Simulation summary

Ba2SH2 in P-3m1, no. 164, at 8 gigapascals by DFT-HSE06 → theoretical smallest valence-to-conduction band gap at the same k-point 3.044 eV
ordered Mg0.5Cd0.5PbP2 in I-4, no. 82 by DFT-HSE06 → theoretical smallest valence-to-conduction band gap at the same k-point 0.660 eV
CaBi2O4 in C2/m, no. 12 by HISS → theoretical smallest valence-to-conduction band gap at the same k-point 3.583 eV
Al3B2As5 in R3m, on the lattice of Al3B2P5 by r2SCAN+rVV10 → theoretical smallest valence-to-conduction band gap at the same k-point 1.166 eV
SnCdZnO3 in P-3m1 by DFT-HSE06 → theoretical smallest valence-to-conduction band gap at the same k-point 1.715 eV
gallium orthoniobate in C2/m, no. 12, ε_biax = +1.5% in the (010) plane by DFT-HSE06 → theoretical smallest valence-to-conduction band gap at the same k-point 5.531 eV, total energy per atom referenced to zero strain 5.140 meV/atom, mean in-plane normal stress in the tension-positive convention 4.281 GPa
wurtzite gallium monophosphide, ε_biax = +3.6% in the (10-10) plane by DFT-r2SCAN → theoretical smallest valence-to-conduction band gap at the same k-point 1.543 eV; vs experimental value: GaP (P63mc): band gap 2.19 eV (nanostructure, film, 10 K, photoluminescence excitation)
BaSrBiTaO6 in Cm, no. 8 by DFT-r2SCAN → theoretical smallest valence-to-conduction band gap at the same k-point 3.014 eV
RbNa2BN2 in I4/mmm, no. 139, at the lattice parameters of KNa2BN2 by DFT-HSE06 → theoretical smallest valence-to-conduction band gap at the same k-point 3.905 eV
Lu2Pb2O7 in Fd-3m, no. 227, at the lattice parameters of Lu2Sn2O7 by DD-RSH-CAM → theoretical smallest valence-to-conduction band gap at the same k-point 3.569 eV
Sn3SeTe2 in P-3m1, no. 164, at the lattice parameters of Pb3SeTe2 by TASK → theoretical smallest valence-to-conduction band gap at the same k-point 0.630 eV
BaAu2O2 in I41/amd, no. 141 by DD-r2SCANH → theoretical smallest valence-to-conduction band gap at the same k-point 3.050 eV
BeHgSn2As4 in I-42m by rSCAN (remark: doubtful: the gap is so narrow that the bands may be crossed or inverted) → theoretical smallest valence-to-conduction band gap at the same k-point 0.084 eV
scheelite zirconium orthogermanate, ε_biax = +0.75% in the (001) plane by DFT-HSE06 → theoretical smallest valence-to-conduction band gap at the same k-point 5.839 eV, total energy per atom referenced to zero strain 1.757 meV/atom, mean in-plane normal stress in the tension-positive convention 3.578 GPa
ZnCd3S2Te2 in Fmm2 by DFT-HSE06 → theoretical smallest valence-to-conduction band gap at the same k-point 1.403 eV
SnCdSe2 in Pmmn by DFT-HSE06 → theoretical smallest valence-to-conduction band gap at the same k-point 1.106 eV
B3PAsSb in Cm, +0.8% uniaxial strain along [100] by GLLB-SC → theoretical smallest valence-to-conduction band gap at the same k-point 1.349 eV
AlB3N4 in P-43m, at 16 GPa by TM → theoretical smallest valence-to-conduction band gap at the same k-point 3.580 eV
ordered MgS0.4Te0.6 in I-4m2, no. 119, shear strain of +5.4% between the [110] and [001] directions by DFT-HSE06 → theoretical smallest valence-to-conduction band gap at the same k-point 3.031 eV
rock-salt BaTe in Fm-3m, -0.75% biaxial strain in the (001) plane by WC → theoretical smallest valence-to-conduction band gap at the same k-point 1.721 eV
Ga2Al4N3As3 in Cm, no. 8, +1.6% [100] uniaxial strain by DFT-HSE06 (remark: doubtful: this method may have relaxed the cell to another structure than the given one) → theoretical smallest valence-to-conduction band gap at the same k-point 0.692 eV, total energy per atom referenced to zero strain -2.878 meV/atom, longitudinal stress in uniaxial tension (+) or compression (−) -4.204 GPa
MgSnSiO5 in Cc, no. 9 by DFT-HSE06 → theoretical smallest valence-to-conduction band gap at the same k-point 5.114 eV
ordered Cs0.5RbK0.5S in P-4m2, no. 115, uniaxial ε_[100] = +3.6%, ε⊥ = 0 by DSH → theoretical smallest valence-to-conduction band gap at the same k-point 4.354 eV
cristobalite-type boron arsenate, ε_biax = -2.4% in the (110) plane by evGW0@r2SCAN → theoretical smallest valence-to-conduction band gap at the same k-point 8.742 eV